When SnCl4 (P-43m) is calculated with r2SCAN+D3(BJ), the bulk modulus is 7 GPa.
We ran PBEsol+D3 on ordered InSe0.5S0.5 (P6_3mc) and found that its bulk modulus is 37 GPa.
We ran GFN1-xTB (tight binding) on ZrSi5N8 (I-4) and found that its bulk modulus is 194 GPa.
When WHfCAl (R3m) is calculated with DFT (PBE), the bulk modulus is 166 GPa.
When face-centered cubic Pd is calculated with DFT (LDA), the bulk modulus is 227 GPa. Experimentally, it has a bulk modulus of 176 GPa (cast).
We ran EAM (force field) on Co (Fd-3m) and found that its bulk modulus is 199 GPa. Experimentally, Co (P63/mmc) has a bulk modulus of 191.4 GPa (300 K).
We ran PET-OMat-S (machine-learned potential) on InGa3Sb4 (R3m) and found that its bulk modulus is 40 GPa.
We ran GFN1-xTB (tight binding) on Ti4VN5 (R-3m) and found that its bulk modulus is 226 GPa.
We ran DFT (PBEsol) on ordered W0.25Mo0.75 (P4/mmm) and found that its bulk modulus is 292 GPa.
We ran DFT (LDA) on Na2ClF (P4/mmm) and found that its bulk modulus is 39 GPa.
When ordered PbSn0.75Ge0.25 (P-43m) is calculated with MACE-MPA-0 (machine-learned potential), the bulk modulus is 28 GPa.
We ran DFT (PBEsol) on CdSe (P6_3/mmc) and found that its bulk modulus is 71 GPa. Experimentally, CdSe (wurtzite, P63mc) has a bulk modulus of 53 GPa.
When CdTiO3 (R3c) is calculated with DFT (r2SCAN), the bulk modulus is 150 GPa. As measured, CdTiO3 (phase not stated) has a bulk modulus of 214 GPa.
We ran DFT (PBE) on PbSi (F-43m) and found that its bulk modulus is 41 GPa.
When Na6BiAs (P4/mmm) is calculated with MACE-MPA-0 (machine-learned potential), the bulk modulus is 21 GPa.
When Bi2Sb2Se3Te3 (Cm) is calculated with PET-MAD-S 1.6+D3(BJ) (machine-learned potential), the bulk modulus is 32 GPa.
We ran PET-OMat-S (machine-learned potential) on Al2AsBi (P3m1) (on the lattice of Al2AsSb) and found that its bulk modulus is 63 GPa.
When Ta2Cr2CN3 (C2/m) is calculated with MACE-MPA-0 (machine-learned potential), the bulk modulus is 195 GPa.
We ran PET-OMat-S+D3(BJ) (machine-learned potential) on pyrite-type HInO2 and found that its bulk modulus is 157 GPa.
We ran PBEsol+U on ordered Mg0.5Zn0.5Se (P3m1) and found that its bulk modulus is 54 GPa.
When CsAgF2 (P4/mmm) is calculated with PBE+D3, the bulk modulus is 34 GPa.
When VZr2N3 (P-3m1) is calculated with PET-OMAD-S (machine-learned potential), the bulk modulus is 247 GPa.
When ordered GeTe0.75Se0.25 (R3m) is calculated with DFT (PBEsol), the bulk modulus is 43 GPa.
When bromargyrite (AgBr) (relaxed from the rocksalt structure) is calculated with DFT (r2SCAN), the bulk modulus is 45 GPa. When AgBr (Fm-3m) is measured, the bulk modulus is 40.8 GPa (single crystal, 298 K, from single-crystal elastic constants).
When MgSnN2 (R3m) is calculated with DFT (PBEsol), the bulk modulus is 122 GPa.
We ran SevenNet-l3i5 (machine-learned potential) on MgZnBr4 (Cmmm) (remark: doubtful: the cell is unstable against strain in DFT) and found that its bulk modulus is 22 GPa.
We ran PET-OMat-S+D3(BJ) (machine-learned potential) on In4TeSeS2 (P3m1) and found that its bulk modulus is 28 GPa.
We ran DFT (PBE) on Heusler ZrCu2Al and found that its bulk modulus is 128 GPa.
We ran DFT (PBE) on SnCO4 (I-4) and found that its bulk modulus is 39 GPa.
When WZrS3Se (P3m1) is calculated with GFN1-xTB (tight binding) (remark: doubtful: it relaxed to a cell whose proportions differ from the given one's by over 8%), the bulk modulus is 57 GPa.
When YScAl2N4 (C2/m) is calculated with DFT (PBEsol), the bulk modulus is 204 GPa.
When ordered CdSe0.25Te0.75 (P-4m2) is calculated with DFT (PBE), the bulk modulus is 37 GPa.